First-principles data

| Compound | Symmetry | System | experiment | Method | Remark | Result |
|---|---|---|---|---|---|---|
| silver | - | (311) slab, film thickness 15.9 Å | Ag (Fm-3m): work function = 4.26 eV (pure bulk) | r2SCAN+SOC | doubtful | workfunction 4.17 eV |
| AgZn2InS4 | I-42m | Hg substituting for Zn, 1 in 10 | undoped Ag0.5In0.5ZnS2 (alloy): optical gap = 1.95 eV (solid solution of ZnS and AgInS2) | HSE06 | - | theoretical width of the largest electronic gap close to EF 2.032 eV; theoretical energy gap between occupied and unoccupied states 2.032 eV |
| Ca2 Co1 In8 | No. 123 | neutral V_In center (site 1 of 3), periodic cell with 33 atoms | - | BEEF-vdW | - | electronic density of states near the Fermi level (within about 0.4 eV) 0.534 states/eV per atom |
| MgPtAu6 | C2/m | - | - | r2SCAN | - | electronic density of states near the Fermi level (within about 0.4 eV) 0.313 states/eV per atom |
| Ag1 Au2 Pd3 Sn6 | No. 12 | (100) slab, film thickness 19.8 Å | - | HSE06 | doubtful: it includes the strain energy of another functional's geometry | surface energy σ 0.91 J m-2 |
| Au1 Ba1 Mg1 | No. 129 | (101) slab, film thickness 11.9 Å | - | r2SCAN+SOC | - | surface energy σ 0.69 J m-2 |
| AgSbF4 | P4/mmm | - | - | WC | - | Voigt–Reuss–Hill shear modulus 24.61 GPa; modulus of elasticity (Hill average) 67.27 GPa; elastic stiffness coefficient c11 132.6 GPa; elastic stiffness coefficient c12 70.22 GPa; elastic stiffness coefficient c13 60.25 GPa; elastic stiffness coefficient c33 115.1 GPa |
| Au1 K1 S3 | No. 15 | - | - | PET-OMat-S (machine-learned potential) | - | E_f -0.46 eV/atom |
| Co1 Ir2 Ru2 | No. 160 | (11-20) slab, film thickness 9.3 Å | - | PBEsol | - | net magnetization 0.30 μB per atom |
| rock-salt titanium carbide | - | Lu_Ti center, 1 out of 16 | - | optB86b-vdW | doubtful: it includes the strain energy of another functional's geometry | energy of substitution 2.06 eV |
| Br4 K2 Sn1 | No. 12 | (100) slab, film thickness 6.2 Å | - | GW (G₀W₀@r2SCAN) | - | theoretical Eg (direct) 5.410 eV |
| Mo3 Nb2 W6 | No. 12 | (110) slab, film thickness 4.4 Å | - | r2SCAN | - | surface energy σ 3.20 J m-2 |
| Bi4 S1 Y5 | No. 87 | neutral V_Y center (next to 4 Bi and 2 S), periodic cell with 30 atoms | - | HSE06 | - | electronic density of states near the Fermi level (within about 0.4 eV) 0.136 states/eV per atom |
| Al1 As7 In7 P1 | No. 25 | neutral V_As center (site 2 of 7), periodic cell with 32 atoms | - | MS1 | doubtful | total spin magnetic moment of the cell 0.372 μB; maximum local spin moment 0.039 μB |
| Hf1 Se2 Ta1 Te2 | No. 10 | - | - | HISS | - | electronic density of states near the Fermi level (within about 0.4 eV) 0.318 states/eV per atom |
| Ge3 Hf5 N1 | No. 193 | neutral V_Hf center (17-fold site), 36-atom supercell, elemental reference states | - | r2SCAN+SOC | doubtful: it includes the strain energy of another functional's geometry | ΔEf 3.47 eV |
| Ti3TaAl2C2 | P3m1 | B substituting for C (next to 6 Ti), 12.5% B | - | r2SCAN | - | unit cell dimension a 3.065 Å; unit-cell parameter c 13.82 Å; ⟨d⟩ from the doped site to its 6 NNs 2.155 Å; relative change in mean atomic volume 0.931 % |
| Bi1 In1 Te2 | No. 160 | Cd_In center, 1 out of 7 | - | MACE-MPA-0 (machine-learned potential) | - | energy of substitution 0.27 eV |
| CaIrO3-type sodium nickel fluoride | - | - | a = 3.029, b = 10.053, c = 7.394 Å (single crystal, 293 K, single-crystal synchrotron X-ray diffraction, on the paper's own axes) | r2SCAN | not the ground state | unit cell dimension a 3.001 Å; unit cell dimension b 9.912 Å; unit-cell parameter c 7.320 Å |
| iron(II) tantalate | No. 12 | (010) slab, film thickness 3.8 Å | - | r2SCAN | - | EA 3.59 eV |
| Be1 Cd1 P4 Si2 | No. 82 | - | - | PBEsol | - | electron effective mass m* 0.34 m0 |
| Al2 Co1 Ir1 | - | (110) slab, film thickness ~10 Å | - | vdW-DF2 | - | net magnetization 0.00 μB per atom |
| IrAu2Zn5 | I4/mmm | (100) surface, 10.0 Å film | - | r2SCAN | doubtful: the cells may differ in a second way, such as a distortion that only some of them made, so their differences needn't come from the stated change | film thickness (nucleus to nucleus) 8.513 Å |
| Hf2ZrIrAu2Al3 | Amm2 | Na substituting for Zr, 1 in 4 | - | MS1 | doubtful: it includes the strain energy of another functional's geometry | energy of substitution 2.48 eV |